Within GFN1-xTB (tight binding), SiGe in R3̄m (remark: without LO-TO splitting) is found to have a highest zone-center phonon frequency of 389 cm⁻¹. In the lab, Si0.5Ge0.5 (diamond-type random alloy, Fd-3m) shows a highest zone-centre phonon of 490 cm⁻¹ (film, 300 K, Raman scattering).

Within DFT (PBE), Ge₂N₂O in Cmc2₁ is found to have a calculated band gap of 2.49 eV.

Within GW (G0W0@PBE), rocksalt BaSe in Fm3̄m ((001) plane strained biaxially by +0.8%) is found to have a calculated smallest direct gap of 3.478 eV. As measured, unstrained BaSe (NaCl type, Fm-3m) has a smallest direct gap of 3.66 eV (single crystal, 2 K, direct gap at X point).

Within DFT (PBE), Fe₂AsO₅ in I4₁/amd (with the lattice vectors of Fe₂PO₅) is found to have a net magnetic moment of 0.00 μB per atom.

Within DFT (PBEsol), ScGaAl₂N₄ in P4mm (remark: doubtful) is found to have a mean electron effective mass of 0.23 electron masses.

B2 MgLa was studied in PET-OMat-S (machine-learned potential), where its volume equals 31.3 Å³ per atom. Experimentally, MgLa (Pm-3m) has a volume of 31.05 Å³/atom (diffraction).

HfZr₂VS₈ in P3m1 was studied in rev-vdW-DF2, where its net magnetic moment equals 0.08 μB per atom.

Within revPBE+D3(BJ), KLuS₂ in R3̄m is found to have a volume of 24.0 Å³ per atom. In experiments on it, the volume is 24.61 Å³/atom (301 K, diffraction).

Within DFT (PBEsol), rutile MgF₂ in P4₂/mnm ((001) plane strained biaxially by +1%) (remark: without LO-TO splitting) is found to have a highest zone-center phonon frequency of 494 cm⁻¹. Experiment gives unstrained MgF2 (rutile, P42/mnm) a highest zone-centre phonon of 511.2 cm⁻¹ (single crystal, 300 K, Raman spectroscopy).

Within DFT (PBEsol), In₂GaSb₃ in Imm2 (+1.6% [010] uniaxial strain) is found to have a calculated band gap of 0.00 eV.

Li₂TaVO₆ in R3 (with the lattice vectors of Li₂TaNbO₆) was studied in DFT (PBE) (remark: without LO-TO splitting), where its highest zone-center phonon frequency equals 861 cm⁻¹.

Cd₆S₅Se in P3m1 was studied in PET-MAD-S 1.6 (machine-learned potential), where its volume equals 25.9 Å³ per atom.

Within WC, InGaN₂ in R3̄m is found to have a calculated band gap of 0.46 eV. In experiments on In0.5Ga0.5N (alloy, wurtzite, P63mc), the band gap is 1.75 eV (film, 295 K, optical absorption).

Pb5CdTe6 in C2/m (+1% uniaxial strain along [100]) was studied in HSE06@PBE, where its calculated smallest direct gap equals 1.306 eV.

Within PBE+D3(BJ), CdTiO2Cl2 in Pmm2 is found to have a lowest optical phonon at the zone centre (negative if imaginary) of -130.7 cm⁻¹.

CoNiSi₄ in C2/m ((001) plane strained biaxially by +3%) was studied in DFT-LDA, where its lattice constant a equals 12.82 Å, its lattice constant b equals 3.863 Å, its lattice constant c equals 6.357 Å, its density equals 4.956 g/cm³, its mean distance to the nearest neighbour equals 2.301 Å and its shortest distance from Co to its first shell of neighbours equals 2.277 Å.